Simulation summary

Cu4Pt (Immm, #71) was studied in PBEsol, where its unit-cell parameter a equals 2.664 Å, its cell length b equals 3.521 Å and its lattice parameter c equals 12.98 Å.

Within PBE, Si3P4 (P6_3/m, #176) is found to have a mean atomic volume of 21.9 Å^3/atom.

MnP-type NiSi(100) surface (Pnma, #62) (7.7 Å thick film) was studied in PBE, where its E_vac − EF equals 4.76 eV. As measured, NiSi (Pnma) has a work function of 4.82 eV.

A neutral Si-on-Sn antisite defect (Si_{Sn}) (site 1 of 2) in SnGeSiN4 (Pm, #6) (28-atom supercell, elemental reference states) was studied in PBE (remark: doubtful: it includes the strain energy of another functional's geometry), where its defect formation energy equals -4.26 eV.

Within LDA, NiCoGeSi(001) surface (P2_1/m, #11) (17.5 Å thick film) is found to have a computed energy band gap of 0.00 eV.

Within PET-MAD-S 1.6 (machine-learned potential), the (110) surface of CsCl-type LaZn (Pm-3m) (10.6 Å film) is found to have a surface energy σ of 0.82 J/m2.

SnGe3Si2N8 (C2, #5) was studied in PBE0@PBE, where its computed largest spacing between adjacent energy levels near the Fermi level equals 4.090 eV and its computed electronic gap between occupied and empty levels equals 4.090 eV.

Ti2HfN3(110) surface (I4/mmm, #139) (6.5 Å thick film) was studied in PET-MAD-S 1.6 (machine-learned potential), where its surface energy σ equals 1.41 J/m2.

A Sn atom occupying a Mo lattice site (Sn_{Mo}) (site 1 of 2) in MoSSe (P-1, #2) (1/8 substitution) was studied in PBE0 (remark: doubtful), where its computed largest spacing between adjacent energy levels near the Fermi level equals 0.993 eV, its net magnetic moment of the simulation cell (spin only) equals 2 Bohr magnetons and its largest local magnetic moment (spin contribution) equals 0.447 Bohr magnetons. In experiments on MoSSe (Janus 1H monolayer, P3m1), the optical gap is 1.75 eV (monolayer, 77 K, photoluminescence).

Within MACE-MPA-0+D3(BJ) (machine-learned potential), TiNiCl6 (R3, #146) is found to have a formation energy from the elements of -1.37 eV/atom.

Within PET-OMat-S (machine-learned potential), AlZnMn2 (P4/mmm, #123) is found to have a shear modulus (VRH average) of 82.23 GPa, an E_Hill of 194.8 GPa, an elastic stiffness coefficient c11 of 218.3 GPa, an elastic stiffness coefficient c12 of 39.82 GPa, an elastic stiffness coefficient c13 of 65.15 GPa and an elastic stiffness coefficient c33 of 155.0 GPa.

A neutral Al-site vacancy (V_{Al}) (next to 4 Al and 2 Au) in Al6AgAuHf4 (C2/m, #12) (36-atom supercell, elemental reference states) was studied in PBE (remark: doubtful: it includes the strain energy of another functional's geometry), where its defect formation energy equals 2.17 eV.

wurtzite MgTe(11-20) surface (6.8 Å thick film) was studied in PBEsol, where its electron affinity χ equals 3.13 eV.

Within PBEsol, a neutral S vacancy in Hf2P2S (P-3m1) (30-atom cell, from the pure elements) (remark: doubtful: it includes the strain energy of another functional's geometry) is found to have a defect formation energy of 3.26 eV.

Within PBE, a Cu atom occupying a Ni lattice site (Cu_{Ni}) in Ni2YSi2 (I4/mmm, #139) (doped with 25% copper) is found to have a unit-cell parameter a of 3.976 Å, a lattice parameter c of 9.648 Å, an average distance from the dopant site to its 4 nearest neighbors of 2.365 Å and a relative variation of the volume per atom of 1.276 %.

CdHgZn2S4 (R3m) was studied in LDA (remark: doubtful: it includes the strain energy of another functional's geometry), where its formation energy from the elements equals -0.67 eV/atom.

Li5NaCl4Br2 (C2/m, #12) was studied in LDA, where its reciprocal of the direction-averaged inverse hole effective mass equals 1.039 mₑ and its energy relative to the composition-weighted average of Li3Cl2Br and Na3Cl2Br in their Immm forms equals 8.918 meV per atom.

A neutral P-on-Al antisite in wurtzite AlP (P63mc) (36-atom cell, P-rich) was studied in PBE (remark: doubtful: it includes the strain energy of another functional's geometry), where its defect formation energy equals 1.61 eV.

Within HSE06@PBE, GeSi2N4(010) surface (P2_1/m, #11) (6.0 Å thick film) is found to have a computed energy band gap of 2.80 eV.

A neutral S-on-Te antisite defect (S_{Te}) in Cd2TeS (P-4m2, #115) (simulation box of 32 atoms) was studied in LDA, where its computed largest spacing between adjacent energy levels near the Fermi level equals 0.435 eV and its computed electronic gap between occupied and empty levels equals 0.435 eV.

Within PET-OMat-S (machine-learned potential), InAgS2(11-20) surface (P3m1, #156) (4.1 Å thick film) is found to have a surface energy σ of 0.15 J/m2.

Within PET-OMat-S (machine-learned potential), PbAg (Pm-3m, #221) is found to have a formation energy from the elements of 0.08 eV/atom.

Within r2SCAN, HfTa2Si6 (C222) is found to have a mean atomic volume of 14.9 Å^3/atom.

TiHfO4(010) surface (P2_1/m, #11) (7.7 Å thick film) was studied in PBE, where its electron affinity χ equals 3.53 eV.

Sc4GaN5 (C2/m) was studied in PBEsol, where its min. internuclear distance equals 2.174 Å.

Within PBEsol, ilmenite SnZnO3(0001) surface (18.7 Å thick film) is found to have a computed energy band gap of 1.75 eV. Experimentally, bulk SnZnO3 (R-3) has an optical gap of 3.7 eV (at an unstated temperature, by optical absorption).

VZr2N3(10-10) surface (P-3m1, #164) (8.1 Å thick film) was studied in LDA (remark: doubtful), where its E_vac − EF equals 3.70 eV.

The (110) surface of Hf (Fm-3m) (18.7 Å film) was studied in rSCAN (remark: doubtful: it includes the strain energy of another functional's geometry), where its surface energy σ equals 1.84 J/m2.

Within PBE, the (110) surface of Cs2Ni3Se4 (Fmmm) (5.4 Å film) is found to have an E_vac − EF of 2.90 eV.

Within PBEsol, an In atom occupying a Pb lattice site (In_{Pb}) in PbGe3 (P6_3mc, #186) (1/8 substitution) is found to have a unit-cell parameter a of 4.191 Å, a lattice parameter c of 14.04 Å, an average distance from the dopant site to its 4 nearest neighbors of 2.588 Å and a relative variation of the volume per atom of -0.925 %.

Within HSE06@PBE, ZnBeO2 (I-42d, #122) is found to have a computed direct gap Eg,dir of 4.646 eV.

ThSbTe(100) surface (P4/nmm, #129) (8.8 Å thick film) was studied in PBEsol, where its E_vac − E_VBM equals 4.23 eV.